Computed values

Within SevenNet-0+D3(BJ) (machine-learned potential), PbP2O6F2 in P-3 (remark: doubtful: it relaxed to a cell whose proportions differ from the given one's by over 8%) is found to have an average volume per atom of 15.4 Å³ per atom.
Within MACE-MPA-0 (machine-learned potential), Cu3BiS4 in P-43m is found to have an average volume per atom of 20.5 Å³ per atom.
CrSn2 in P6222 (-0.75% biaxial strain in the (0001) plane) was studied in r²SCAN (remark: doubtful), where its average volume per atom equals 22.4 Å³ per atom. When unstrained CrSn2 (Fddd) is measured, the volume is 19.68 Å³/atom (diffraction).
Within PBEsol, W8Pt in I4/mmm (pressure: 12 GPa) is found to have an average volume per atom of 15.2 Å³ per atom.
IrPdSi2 in Pmc2_1 was studied in MACE-MPA-0 (machine-learned potential), where its average volume per atom equals 14.7 Å³ per atom.
Ru3Ni2 in R-3m was studied in PBEsol, where its average volume per atom equals 12.4 Å³ per atom.
Within MACE-MPA-0 (machine-learned potential), ZnGa2GeO6 in P4/mmm is found to have an average volume per atom of 11.1 Å³ per atom.
Within BEEF-vdW, LiNbO3-type zinc tin trioxide in R3c is found to have an average volume per atom of 11.9 Å³ per atom.
Within PBEsol, AgMnPO5 in P-1 is found to have an average volume per atom of 10.8 Å³ per atom.
RaNiCl6 in R-3m was studied in r²SCAN+rVV10, where its average volume per atom equals 24.3 Å³ per atom.
Within PET-MAD-S 1.6 (machine-learned potential), Ti3V2N4 in C2/m (pressure: 16 GPa) is found to have an average volume per atom of 9.3 Å³ per atom.
C2N2S in Cmce was studied in optPBE-vdW, where its average volume per atom equals 20.0 Å³ per atom. In experiments on C2N2S (Pbca), the volume is 18.88 Å³/atom (diffraction).
Sc2HfIn in P4/mmm was studied in PET-OMat-S (machine-learned potential), where its average volume per atom equals 23.0 Å³ per atom.
RhPd2Pt2 in C2/m was studied in PBEsol, where its average volume per atom equals 14.5 Å³ per atom.
Within HSE06, CuAuInAlTe4 in I-4 (+0.8% biaxial strain in the (110) plane) is found to have an average volume per atom of 30.5 Å³ per atom.
Hf2PdSi2 in P4/mbm was studied in PBEsol, where its average volume per atom equals 16.3 Å³ per atom.
Within r²SCAN+rVV10, Nb3Mo3SnGe in R3 is found to have an average volume per atom of 16.6 Å³ per atom.
Within PBEsol, Fe2Pt in P-3m1 (pressure: 5 GPa) is found to have an average volume per atom of 12.6 Å³ per atom.
Within r²SCAN, Mg3VNi4 in R-3m is found to have an average volume per atom of 13.1 Å³ per atom.
Within PET-OMAD-S+D3(BJ) (machine-learned potential), MgHg5SeTe5 in P3m1 (-0.75% [1-100] uniaxial strain) is found to have an average volume per atom of 31.9 Å³ per atom.
C6H12N2PdS4 in P-1 (-2% biaxial strain in the (100) plane) was studied in rVV10, where its average volume per atom equals 11.0 Å³ per atom.
Cu2ZnGeTe4 in I-4 (at 6 GPa) was studied in PBEsol+U, where its average volume per atom equals 24.2 Å³ per atom.
Within SevenNet-0 (machine-learned potential), Zr3IrCoNiAl3 in P-6 (+2.4% equibiaxial strain in (0001)) is found to have an average volume per atom of 16.7 Å³ per atom.
Pb4ZnS5 in R-3m was studied in HSE06, where its average volume per atom equals 24.3 Å³ per atom.
Within PBEsol, Pb5S2SeTe2 in I4mm (pressure: 4 GPa) is found to have an average volume per atom of 27.6 Å³ per atom.
SrLaFeSnO6 in Pc was studied in HSE06 (remark: not the ground state), where its average volume per atom equals 12.7 Å³ per atom.
Within rev-vdW-DF2, W2TiS5Te in Cm (-1% biaxial strain in the (001) plane) is found to have an average volume per atom of 19.6 Å³ per atom.
OsSn2 in I4/mcm (-1.5% [100] uniaxial strain) was studied in r²SCAN, where its average volume per atom equals 19.7 Å³ per atom.
Within PBEsol, Y6AsP4Bi in C2/m (+0.8% [001] uniaxial strain) is found to have an average volume per atom of 23.7 Å³ per atom.
W3VMn8 in P3m1 (+1.2% equibiaxial strain in (0001)) was studied in PET-MAD-S 1.6 (machine-learned potential), where its average volume per atom equals 12.0 Å³ per atom.
Within PBEsol, YIr2In in P6_3/mmc (+1.5% [1-100] uniaxial strain) is found to have an average volume per atom of 19.3 Å³ per atom.
Within PBEsol, Fe4Pt3Pd2 in C2/m is found to have an average volume per atom of 13.5 Å³ per atom.